Computed values

* Fe₂Se₃O₉ in P6₃/m: r2SCAN0 lattice parameter a 7.906 Å, unit cell dimension c 7.305 Å; vs experiment: a = 7.872, c = 7.326 Å (single crystal, single-crystal X-ray diffraction)
* hcp Er: HSE06+D3 lattice parameter a 3.504 Å, unit cell dimension c 5.605 Å; vs experiment: a = 3.559, c = 5.592 Å
* K₂MgC₂O₆ in R3̄m: revPBE+D3 lattice parameter a 5.201 Å, unit cell dimension c 17.401 Å; vs experiment: a = 5.155, c = 17.31 Å (298 K, synchrotron powder XRD)
* V₄O₇ in P1̄: PBE+D3 lattice parameter a 5.508 Å, b-axis length 6.756 Å, unit cell dimension c 6.999 Å, lattice angle α 64.44 deg, angle between the a and c axes 70.65 deg, γ 75.17 deg; vs experiment: a = 5.504 Å (four-circle X-ray diffraction, on the paper's own axes)
* BaV₂O₈Se in Pnma: MS2 lattice parameter a 14.127 Å, b-axis length 5.357 Å, unit cell dimension c 9.028 Å; vs experiment: a = 13.929, b = 5.379, c = 8.985 Å (296 K, diffraction, on the paper's own axes)
* anatase TiO2 in I41/amd: vdW-DF3-opt2 lattice parameter a 3.789 Å, unit cell dimension c 9.554 Å; vs experiment: a = 3.776, c = 9.486 Å (anatase)
* stannite Cu2CdSnSe4 in I-42m: rev-vdW-DF2 lattice parameter a 5.878 Å, unit cell dimension c 11.530 Å; vs experiment: a = 5.826 Å (tetragonal)
* demicheleite-(Br) (BiSBr) in Pnma: HSEsol lattice parameter a 8.121 Å, b-axis length 4.018 Å, unit cell dimension c 9.983 Å; vs experiment: a = 8.02, b = 4.01, c = 9.7 Å (diffraction, on the paper's own axes)
* LiOH in P4/nmm: r2SCAN+rVV10 lattice parameter a 3.497 Å, unit cell dimension c 4.170 Å; vs experiment: a = 3.549, c = 4.334 Å (tetragonal, single crystal, single-crystal neutron diffraction)
* 1T-PdTe₂: r2SCAN+D4 lattice parameter a 4.056 Å, unit cell dimension c 5.174 Å; vs experiment: a = 4.04 Å (CdI2 type)
* double perovskite WMgBa₂O₆ in Fm3̄m: revTPSS lattice parameter a 8.109 Å; vs experiment: a = 8.101 Å (single crystal, 100 K, single-crystal X-ray diffraction)
* alpha-GeTe in R3m: r2SCAN0 lattice parameter a 4.153 Å, unit cell dimension c 11.285 Å; vs experiment: a = 4.163 Å (powder X-ray diffraction)